Simulation summary

Q: What does r²SCAN give for Y2RuNiZn [Imm2] (-1% biaxial strain in the (001) plane)?
A: The average volume per atom is 19 Å³/atom.

Task: estimate the MACE-MPA-0 (machine-learned potential) result for Au2ZnSnSeTe3 [Cm].
Answer: average volume per atom 31 Å³/atom

Q: What does PET-MAD-S 1.6 (machine-learned potential) give for Si5Sn [I-4m2]?
A: The average volume per atom is 22 Å³/atom.

Task: estimate the MS0 result for NaLiSn2I6 (sodium lithium tin iodide) [R3].
Answer: average volume per atom 39 Å³/atom

Task: estimate the SOGGA result for PbRuTeO6 [P312] (-1% biaxial strain parallel to (0001)).
Answer: average volume per atom 14 Å³/atom

Task: estimate the LDA result for Hf3S4Te2 [P-3m1].
Answer: average volume per atom 23 Å³/atom

Q: What does PET-OMAD-S (machine-learned potential) give for CdZn3Se4 (cadmium zinc selenide) [R3m] (+1.2% biaxial strain parallel to (11-20))?
A: The average volume per atom is 24 Å³/atom.

In experiments on unstrained CdSe (P63mc), the volume is 28.05 Å³/atom (diffraction).
Q: What does LDA give for cubic cadmium selenide [F-43m] (-3% axial strain in the [110] direction)?
A: The average volume per atom is 27 Å³/atom.

Task: estimate the PBE0 result for In3GaAlAs5 (indium gallium aluminum arsenide) [Cm].
Answer: average volume per atom 26 Å³/atom

Task: estimate the r2SCAN+D4 result for Cd2Zn3S2Se3 [Imm2] (+0.5% biaxial strain parallel to (001)).
Answer: average volume per atom 23 Å³/atom

Task: estimate the GGA-PBEsol result for MnCoZn4 intermetallic [P4/mmm].
Answer: average volume per atom 13 Å³/atom

Task: estimate the LDA result for In5PSb4 [R3m].
Answer: average volume per atom 32 Å³/atom

Task: estimate the HSE result for CMo2 [P-3m1] (+0.75% biaxial strain parallel to (10-10)).
Answer: average volume per atom 12 Å³/atom

Task: estimate the r²SCAN result for CsLaSTe [R3m].
Answer: average volume per atom 38 Å³/atom

Task: estimate the HSE06+D3(BJ) result for In2Ga2S3Se [P3m1] (3 GPa).
Answer: average volume per atom 22 Å³/atom

Q: What does r2SCAN+D3(BJ) give for Mg2AlNO2 [Cmc2_1]?
A: The average volume per atom is 11 Å³/atom.

Q: What does PET-OMat-S (machine-learned potential) give for Ga2AlB2N5 [R3m]?
A: The average volume per atom is 9 Å³/atom.

Task: estimate the r²SCAN result for TiNi3Cu2 intermetallic [P4/mmm].
Answer: average volume per atom 12 Å³/atom

Q: What does vdW-DF3-opt1 give for NiIn2 intermetallic [Fm-3m] (+2% biaxial strain parallel to (001))?
A: The average volume per atom is 20 Å³/atom.

Q: What does PET-OMat-S (machine-learned potential) give for Rb2SeCl4IBr [I4mm] (+1.2% biaxial strain parallel to (110))?
A: The average volume per atom is 35 Å³/atom.

Q: What does optB88-vdW give for tantalum arsenide (TaAs) [P-62m]?
A: The average volume per atom is 20 Å³/atom.

Q: What does SevenNet-0 (machine-learned potential) give for Hf2Zr2CN3 [P4/mmm]?
A: The average volume per atom is 12 Å³/atom.

Q: What does LDA give for Al2BP3 [I-4m2]?
A: The average volume per atom is 17 Å³/atom.

Q: What does rVV10 give for ZrHfS3Te [P3m1] (+1% biaxial strain parallel to (0001))?
A: The average volume per atom is 26 Å³/atom.